Computed values

crystal; symmetry; system; method; remark; result; expt.
ScSH; P-6m2; (11-20) slab, thickness t = 8.7 Å; HSE03; -; EA 3.4 eV; -
calcium magnesium fluoride (CaMgF4); C2/c; (010) slab, thickness t = 10.8 Å; HSE06 hybrid DFT; -; "avg. NN distance r_NN 1.979 Å; vertical distance between the film's topmost and bottommost nuclei 10.12 Å; shortest nearest-neighbor distance 1.871 Å"; -
MgGeN2; I-42d; (110) surface, 5.0 Å film; DFT-LDA; -; calculated bandgap 1.4 eV; MgGeN2 (Pna21): band gap 4.28 eV (film, optical transmittance)
Mg3ZnGa4 intermetallic; Immm; -; DFT (PBEsol); -; formation energy -0.1 eV atom⁻¹; -
FeSeO4; Pmn21; (100) surface, 11.9 Å film; BEEF-vdW; not the ground state; workfunction 5.9 eV; -
Sn2Si3Ge; P21; -; MACE-MPA-0 (machine-learned potential); -; "Hill-averaged shear modulus G_H 19.49 GPa; VRH-averaged elastic modulus E 51.42 GPa; highest Γ-point phonon frequency of the simulation cell 372.3 cm⁻¹; Poisson's ratio ν_H in the Hill approximation 0.319; Vickers hardness (empirical model) 2.943 GPa; longitudinal sound velocity v_l (polycrystalline) 3.925 km s⁻¹"; -
O1-NiO2; P-3m1; Te(Ni) center, substituted fraction x = 1/9; r2SCAN+D3(BJ); doubtful; "length of lattice vector c 4.397 Å; relative change in volume per atom 4.083 %"; -
Nb2Ga3Al3; P-4m2; neutral Ga vacancy (site 3 of 3), 32-atom cell, from the pure elements; HSE06 hybrid DFT; doubtful: it includes the strain energy of another functional's geometry; defect formation enthalpy ΔH_f 2.6 eV; -
Zr3Ga3Al intermetallic; -; (100) slab, thickness ≈ 10 Å, indices referred to the ordered cell, Cd substituted for the outermost Al; HSE06 hybrid DFT; -; calculated bandgap 0.0 eV; -
B2 SmRh; -; -; PET-OMat-S (machine-learned potential); -; "longitudinal sound velocity v_l (polycrystalline) 3.749 km s⁻¹; transverse elastic wave velocity in the polycrystal 1.748 km s⁻¹; θ_D from elastic constants 210.9 K"; -
matlockite-type BiOCl; -; two-dimensional structure, layer count 2; rev-vdW-DF2; -; m_h* (harmonic average over directions) 0.761 m_e; -
Ge3S2Se; P21/m; -; r2SCAN+rVV10; -; "a-axis lattice constant 5.785 Å; b lattice parameter 3.665 Å; length of lattice vector c 12.43 Å; β angle of the conventional unit cell 98.83 deg"; -